DFT results

Ga3PSb2 [I-4m2], at 1 GPa by GGA-PBEsol -> volume 25 Å³ per atom
SnSiO4 [Cmmm] by DD-r²SCANH -> calculated band gap 5.4 eV
TiSiC2 [Pmn2_1] by optB88-vdW (remark: doubtful) -> hole mass (harmonic mean over directions) 1.115 m_e
TaIrCu [Cmcm] by GGA-PBEsol (remark: without LO-TO splitting) -> highest zone-center phonon 274 cm⁻¹
Lu2Ni2Al [Immm] by WC -> density of states within about 0.2 eV of the Fermi level 0.653 states/eV per atom
Ca2Ag [I4/mcm] by r²SCAN -> density 3.357 g/cm³, mean distance to the nearest neighbour 3.227 Å, mean distance from Ag to its 10 nearest neighbours 3.239 Å
CsRbLu2O4 [P-6m2] by GGA-PBEsol -> lowest optical phonon at the zone centre (negative if imaginary) 37.39 cm⁻¹, mean electronic relative permittivity 4.138, long-wavelength refractive index (mean over directions) 2.034, birefringence (extraordinary less ordinary index) -0.081
CdO [Fm-3m], -1.2% biaxial strain in the (001) plane by PET-OMat-S (machine-learned potential) -> volume 14 Å³ per atom; vs measured: unstrained CdO (Fm-3m): volume 12.95 Å³/atom (diffraction)
BaBi2Te4 [R-3m] by DFT-LDA -> volume 35 Å³ per atom
RbNaSc2S4 [P-6m2] by RPA@r²SCAN -> formation energy -2.1 eV per atom
Pt2Ga2Al [P-3m1] by GGA-PBEsol -> resistivity times mean free path, ρλ (in the basal plane) 14.39 10⁻¹⁶ Ω m², resistivity times mean free path, ρλ (along c) 22.50 10⁻¹⁶ Ω m², Poisson's ratio (Hill average) 0.342, longitudinal speed of sound in a polycrystal 4.479 km/s, transverse speed of sound in a polycrystal 2.193 km/s, elastic Debye temperature 290.6 K
GaAlP2 [R3m] by GGA-PBEsol -> lattice constant a 3.838 Å, lattice constant c 19.32 Å, density 3.206 g/cm³, mean distance to the nearest neighbour 2.295 Å